iridium fluoride (IrF3) in R-3c, No. 167
functional: r2SCAN+rVV10
volume: 12 Å³/atom
experiment: volume = 12.13 Å³/atom (diffraction)

rubidium titanium selenide (Rb2Ti2Se5) in C2/c, No. 15
functional: r2SCAN+rVV10
volume: 28 Å³/atom

barium zinc antimonide (BaZn2Sb2) in Pnma, No. 62
functional: r2SCAN+rVV10
density: 6.21 g/cm³
energy above competing phases: -58 meV/atom
cohesive energy: 2.90 eV/atom

Gd2CF2 in P-3m1, No. 164
functional: HSE06 hybrid DFT
computed least direct gap: 1.88 eV
computed band gap with spin-orbit coupling: 1.84 eV

strontium zinc oxide (SrZnO2) in Pnma, No. 62
functional: DD-r2SCANH with spin-orbit coupling
computed band gap: 5.0 eV
experiment: SrZnO2 (Pnma): band gap = 3.95 eV (nanostructure, optical absorption edge)

LaAg2Ga3 in P6/mmm, (10-10) surface
functional: r2SCAN meta-GGA
surface energy: 0.8 J/m2

scandium arsenide (Sc3As2) in Pnma, No. 62, (013) surface plane
functional: r2SCAN meta-GGA
adsorption energy of whole NH3 in r2SCAN: -1.23 eV

bismuth copper sulfide (BiCu3S4) in Pmn2_1, No. 31
functional: r2SCAN meta-GGA
net magnetic moment: 0.0 μB/atom

indium aluminum bismuth antimonide (In3Al8BiSb12) in P1, No. 1, start: r²SCAN
functional: GW (G0W0@r2SCAN)
computed band gap: 0.8 eV

magnesium niobium boride (MgNb5B2) in I4/mcm, No. 140
functional: r2SCAN meta-GGA
volume: 15 Å³/atom

ZnXe7I8F56 (001) in C2/m, No. 12
functional: r2SCAN+rVV10
surface energy: 0.2 J/m2

Sc4AsSe3 in Pmmm, No. 47
functional: r2SCAN+rVV10
computed band gap: 0.0 eV